{"formula": "Al2Co", "sg": "P-3m1, No. 164", "case": "ferromagnetic", "xc": "LDA", "total magnetic moment per atom [μB/atom]": 0.07}
{"formula": "SnGe4Si", "sg": "P21, No. 4", "xc": "MACE-MPA-0 (machine-learned potential)", "compression modulus [GPa]": 64}
{"formula": "ZnCdMgO3", "sg": "Cm, No. 8", "case": "(001) biaxial strain, ε = +1.5%", "xc": "r²SCAN", "length of lattice vector a [Å]": 12.53, "b [Å]": 3.391, "lattice parameter c [Å]": 7.864, "density ρ [g/cm3]": 5.156, "avg. NN distance r_NN [Å]": 2.009, "minimum first-shell distance around Mg [Å]": 1.954}
{"formula": "PdPt3Si4", "sg": "Pm, No. 6", "case": "+1.5% [100] uniaxial strain, lateral dimensions fixed", "xc": "RPBE+SOC", "electronic density of states near the Fermi level (within about 0.2 eV) [states/eV per atom]": 0.246}
{"formula": "cubic perovskite SrCsF3", "xc": "PBE+SOC", "calculated energy gap [eV]": 6.58}
{"formula": "InPO4", "sg": "P3121", "xc": "vdW-DF-cx", "CBM effective mass [m_0]": 0.50}
{"formula": "PbCl2", "case": "sheet, +3% biaxial strain in its plane", "xc": "WC", "lowest q = 0 optical phonon frequency ν_opt (minus sign if imaginary) [cm^-1]": 77.19}
{"formula": "w-InN", "experimental value": "InN (F-43m): highest zone-centre phonon 457 cm⁻¹ (film, Raman scattering)", "xc": "r²SCAN", "remark": "without LO-TO splitting", "highest optical phonon frequency at Γ [cm^-1]": 571}
{"formula": "monoclinic SnCu2S3", "experimental value": "formation enthalpy -263.8 kJ/mol, or -0.4557 eV/atom (powder, measured enthalpy of 2CuS + SnS reaction)", "xc": "PBEsol", "E_form [eV/atom]": -0.37}
{"formula": "In2Bi", "sg": "P6/mmm", "xc": "PET-OMat-S (machine-learned potential)", "atomic volume [A^3/atom]": 30.3}
{"formula": "PtSSe", "sg": "C2/m, No. 12", "case": "ε_[001] = -0.5%, uniaxial", "xc": "PBE+D3(BJ)", "energy relative to the unstrained structure [meV atom⁻¹]": 0.196, "axial stress under uniaxial loading (tensile positive) [GPa]": -0.714}
{"formula": "ordered Zr0.5Ti0.5Ge", "sg": "R-3m, No. 166", "case": "ε_[0001] = -1.6%, uniaxial", "xc": "rev-vdW-DF2", "electronic density of states near the Fermi level (within about 0.2 eV) [states/eV per atom]": 0.256, "energy relative to the unstrained structure [meV atom⁻¹]": 0.431, "axial stress under uniaxial loading (tensile positive) [GPa]": -0.588}
{"formula": "Cd2PI", "sg": "R3m", "case": "+3% uniaxial strain along [1-100], other dimensions held", "xc": "PBEsol", "energy relative to the unstrained structure [meV atom⁻¹]": 5.433, "axial stress under uniaxial loading (tensile positive) [GPa]": 1.975}
{"formula": "Ni2Co5Fe7", "sg": "Cmmm, No. 65", "xc": "PBE", "electronic density of states near the Fermi level (within about 0.4 eV) [states/eV per atom]": 0.949, "DOS spin polarization near E_F [%]": -67.58, "maximum local spin moment [μB]": 2.809}
{"formula": "ZnMo3N", "sg": "Pm-3m, No. 221", "xc": "r²SCAN", "calculated energy gap [eV]": 0.00}
{"formula": "Cu", "sg": "Fm-3m", "case": "+0.8% uniaxial strain along [111]", "xc": "LDA", "electronic density of states near the Fermi level (within about 0.2 eV) [states/eV per atom]": 0.287, "average Fermi velocity [10⁵ m/s]": 11.20, "energy relative to the unstrained structure [meV atom⁻¹]": 0.377, "axial stress under uniaxial loading (tensile positive) [GPa]": 1.688}